DFT results

| crystal | symmetry | case | functional | remark | cell volume per atom [Å^3/atom] | experimental value |
|---|---|---|---|---|---|---|
| SrIn2O4 (strontium indate) | Ama2, orthorhombic | - | DFT (PBEsol) | - | 17.3 | SrIn2O4 (Pnma): volume 13.10 Å³/atom (diffraction) |
| Zr3Ge | Pm-3n | - | optB88-vdW | - | 20.5 | - |
| In2B3N5 | I-4m2 | at 8 GPa | PET-OMat-S (machine-learned potential) | - | 8.9 | - |
| Al4SnNi7 | P-3m1, trigonal | - | HSE06 hybrid DFT | - | 12.2 | - |
| HfZrO4 (HZO) | Cmmm, orthorhombic | - | r2SCAN meta-GGA | - | 12.6 | - |
| Al2Pd | Fm-3m, cubic | under biaxial strain of -1% in the (110) plane | DFT (PBEsol) | - | 16.9 | - |
| EuCoZn3 | Pm-3m | - | DFT (PBEsol) | - | 18.8 | - |
| Ni5Ti | Cmmm, orthorhombic | - | PET-OMat-S (machine-learned potential) | - | 11.4 | - |
| La6TiNbBi10 | P-31m | +0.5% biaxial strain in the (0001) plane | DFT (PBEsol) | - | 28.8 | - |
| C4OS5 | Pc, monoclinic | under 8 GPa | HSE06+D3 | - | 13.9 | C4OS5 (Pc) at ambient pressure: volume 18.66 Å³/atom (294 K, diffraction) |
| In3AlBr12 | C2, monoclinic | under biaxial strain of +0.8% in the (100) plane | PET-MAD-S 1.6+D3(BJ) (machine-learned potential) | - | 30.5 | - |
| Zn2SbTi3O8 | R-3m | -1% biaxial strain in the (10-10) plane | r2SCAN meta-GGA | - | 11.4 | - |
| RuLaSr2O6 | P4/mmm, tetragonal | - | DFT (PBEsol) | - | 15.3 | - |
| Pd7LuCa2P3 | I-4m2, tetragonal | - | r2SCAN meta-GGA | - | 17.4 | - |
| Ni2PtAl5 | I4/mmm, tetragonal | - | r2SCAN meta-GGA | - | 13.3 | - |
| Ni6CoFeB4 | Amm2, orthorhombic | under 8 GPa | r2SCAN meta-GGA | - | 8.4 | - |
| ScMn2Ge4 | I4/mmm | - | r2SCAN+rVV10 | - | 16.3 | - |
| 1T-Sc2CCl2 | P-3m1 | - | HSE06+D3(BJ) | - | 17.4 | - |
| WScN3 | R3c, rhombohedral | - | DFT (PBEsol) | - | 11.4 | - |
| Pt3Sn2S5Se5 | P3m1, trigonal | - | r2SCAN+D3(BJ) | - | 21.8 | - |
| ZnPd3O6 | Cmmm, orthorhombic | uniaxial [010] strain of -1% | r2SCAN meta-GGA | - | 11.0 | - |
| Cu2BaO2 | I4_1/amd, tetragonal | - | HSE06 hybrid DFT | - | 16.7 | volume 16.48 Å³/atom (diffraction) |
| SrCaY4O8 | Amm2 | - | PET-OMAD-S (machine-learned potential) | - | 14.2 | - |
| CuNa5As2 | R-3m, rhombohedral | - | DFT (PBEsol) | - | 22.4 | - |
| KLiSn4Cl10 | I422 | - | DFT (PBEsol) | - | 25.2 | - |
| C12H10I2ZnN2O4 | P-1, triclinic | - | rVV10 | doubtful: the cell isn't fully relaxed | 12.1 | - |
| RhIrMoCo | Pmmm, orthorhombic | - | HSE06 hybrid DFT | - | 13.1 | - |
| Sc5SiSe4S | C2/m | -2% biaxial strain in the (001) plane | DFT (PBEsol) | - | 20.2 | - |
| hexagonal WC | P-6m2 | +1.5% biaxial strain in the (11-20) plane | DFT-LDA | - | 10.3 | unstrained WC (P-6m2): volume 10.32 Å³/atom (diffraction) |
| Ga4ZnMn5 | P4/mmm, tetragonal | - | SevenNet-0 (machine-learned potential) | - | 13.4 | - |
| Sn2Ni4Ir2C | P4/mmm, tetragonal | - | MACE-MPA-0 (machine-learned potential) | - | 13.1 | - |
| Cr11Si5 | Pm-3m, cubic | - | MACE-MPA-0 (machine-learned potential) | - | 11.4 | - |